Simulation summary

Crystal & Space group & System & experimental value & Theory & Result \\
\hline
ordered PtGe₀.₃₇₅Si₀.₆₂₅ & Pm & - & - & r2SCAN & unit-cell parameter a 5.695 angstrom; unit-cell parameter b 7.251 angstrom; lattice constant c 6.050 angstrom \\
BiCuSCl₂ & Cmcm & Br_S, 25% Br-doped & - & PBE+D3(BJ) & unit-cell parameter a 4.269 angstrom; unit-cell parameter b 12.14 angstrom; lattice constant c 8.651 angstrom; average distance from the impurity site to the 2 nearest atoms 2.912 angstrom; lattice volume change on a per-atom basis 5.484 % \\
cadmium mercury zinc selenide (Cd₂Hg₃ZnSe₆) & Cm & Cl_Se (next to 2 Hg and 2 Zn), 8.33% Cl-doped & - & r2SCAN & unit-cell parameter a 22.75 angstrom; unit-cell parameter b 4.310 angstrom; lattice constant c 7.105 angstrom; average distance from the impurity site to the 4 nearest atoms 3.007 angstrom; lattice volume change on a per-atom basis 2.977 % \\
triiron carbide & Pnma & Mn_Fe (13-fold site), 1 out of 24 & - & PBEsol & unit-cell parameter a 4.930 angstrom; unit-cell parameter b 6.667 angstrom; lattice constant c 4.368 angstrom; average distance from the impurity site to the 2 nearest atoms 1.958 angstrom; lattice volume change on a per-atom basis -0.273 % \\
Ge₂PBr & - & 2D sheet & - & PBE & unit-cell parameter a 3.780 angstrom; unit-cell parameter b 4.611 angstrom; vertical height h between the lowest and highest atoms 8.652 angstrom \\
ordered W₀.₅Mo₀.₅Te₂ & P-6m2 & Nb_W, 1 out of 4 & - & rev-vdW-DF2 & unit-cell parameter a 3.551 angstrom; lattice constant c 14.00 angstrom; average distance from the impurity site to the 6 nearest atoms 2.786 angstrom; lattice volume change on a per-atom basis 0.352 % \\
NbW2S4Se2 & Cm & Al substituting for W (next to 3 S and 3 Se), 16.7% Al & - & PBE+D3(BJ) & unit-cell parameter a 12.23 angstrom; unit-cell parameter b 3.264 angstrom; lattice constant c 9.691 angstrom; average distance from the impurity site to the 6 nearest atoms 2.497 angstrom; lattice volume change on a per-atom basis 1.253 % \\
Sb2S3 & R-3m & As substituting for S (6-fold site), under -0.5% of biaxial strain in the (0001) plane, 1 in 21 & - & PBE+D3(BJ) & unit-cell parameter a 3.859 angstrom; lattice constant c 27.20 angstrom; average distance from the impurity site to the 6 nearest atoms 2.842 angstrom; lattice volume change on a per-atom basis -0.500 % \\
ordered Ge₁.₅Si₁.₅N₄ & R3 & - & - & PBE & unit-cell parameter a 9.442 angstrom; lattice constant c 5.795 angstrom \\
alpha-tin(II) oxide & - & - & a = 3.802, c = 4.836 Å (litharge type (B10), 299 K) & r2SCAN+rVV10 & unit-cell parameter a 3.800 angstrom; lattice constant c 4.756 angstrom \\
stannite-type copper zinc tin selenide & - & - & a = 5.681, c = 11.34 Å (stannite, 300 K) & PBE & unit-cell parameter a 5.775 angstrom; lattice constant c 11.52 angstrom \\
zirconium tantalum carbide (ZrTa₄C₅) & R-3m & W_Ta (site 2 of 2), 8.33% W-doped & - & PBE & unit-cell parameter a 3.191 angstrom; lattice constant c 39.11 angstrom; average distance from the impurity site to the 6 nearest atoms 2.238 angstrom; lattice volume change on a per-atom basis -0.417 % \\
Hf2S & P63/mmc & Zr substituting for Hf, under -0.8% of biaxial strain in the (0001) plane, 6.25% Zr & - & PBE & unit-cell parameter a 3.359 angstrom; lattice constant c 11.86 angstrom; average distance from the impurity site to the 3 nearest atoms 2.634 angstrom; lattice volume change on a per-atom basis 0.144 % \\
hafnium nickel antimonide (Hf₆NiSb₂) & P31m & Cd_Sb, 1 out of 6 & - & PBE & unit-cell parameter a 7.782 angstrom; lattice constant c 3.569 angstrom; average distance from the impurity site to the 9 nearest atoms 3.006 angstrom; lattice volume change on a per-atom basis 0.042 % \\
WTiSiGe & Pmm2 & Ta substituting for W, 1 in 8 & - & r2SCAN & unit-cell parameter a 3.117 angstrom; unit-cell parameter b 8.035 angstrom; lattice constant c 4.857 angstrom; average distance from the impurity site to the 12 nearest atoms 2.838 angstrom; lattice volume change on a per-atom basis 0.671 % \\
ordered Sc₀.₆In₀.₄N & C2/m & Co_In, 1 out of 6 & - & PBE & unit-cell parameter a 10.16 angstrom; unit-cell parameter b 4.562 angstrom; lattice constant c 7.156 angstrom; average distance from the impurity site to the 6 nearest atoms 2.178 angstrom; lattice volume change on a per-atom basis -2.703 % \\
titanium platinum silicide (TiPtSi₂) & Pmn2₁ & - & - & PBE & unit-cell parameter a 4.044 angstrom; unit-cell parameter b 5.657 angstrom; lattice constant c 5.110 angstrom; mass density 8.497 g/cm3; mean nearest-neighbour distance 2.563 angstrom; separation of the closest pair of atoms 2.540 angstrom \\
titanium ruthenium silicide (TiRuSi) & Pnma & Al_Si, 25% Al-doped & - & PBE & unit-cell parameter a 6.077 angstrom; unit-cell parameter b 4.084 angstrom; lattice constant c 7.176 angstrom; average distance from the impurity site to the 9 nearest atoms 2.664 angstrom; lattice volume change on a per-atom basis 1.840 % \\
ordered MoS₀.₅Se₁.₅ & P3m1 & Sb_Se (site 3 of 3), 1 out of 12 & - & PBE+D3(BJ) & unit-cell parameter a 3.245 angstrom; lattice constant c 12.65 angstrom; average distance from the impurity site to the 3 nearest atoms 2.760 angstrom; lattice volume change on a per-atom basis 0.795 % \\
SrSiN₂ & P2₁/c & - & a = 5.975, b = 7.283, c = 5.497 Å (150 K, X-ray diffraction, on the paper's own axes) & PBEsol & unit-cell parameter a 5.940 angstrom; unit-cell parameter b 7.258 angstrom; lattice constant c 5.511 angstrom \\
sulvanite-type copper niobium sulfide & P-43m & - & a = 5.501 Å (powder XRD) & PBE & unit-cell parameter a 5.541 angstrom; mass density 4.020 g/cm3; mean nearest-neighbour distance 2.340 angstrom; average distance d_avg from S to the 4 nearest atoms 2.360 angstrom \\
Heusler Ru₂AlTi & - & Ag_Ru, 1 out of 16 & - & PBEsol & unit-cell parameter a 6.040 angstrom; average distance from the impurity site to the 8 nearest atoms 2.688 angstrom; lattice volume change on a per-atom basis 0.757 % \\
ordered Ga₀.₅Al₀.₅N & P3m1 & Ge_Ga, 1 out of 9 & - & LDA & unit-cell parameter a 3.135 angstrom; lattice constant c 5.082 angstrom; average distance from the impurity site to the 4 nearest atoms 1.901 angstrom; lattice volume change on a per-atom basis 1.107 % \\
intermetallic Li₂AgSn & F-43m & Pd_Ag, 1 out of 8 & - & r2SCAN & unit-cell parameter a 6.508 angstrom; average distance from the impurity site to the 8 nearest atoms 2.773 angstrom; lattice volume change on a per-atom basis -1.188 % \\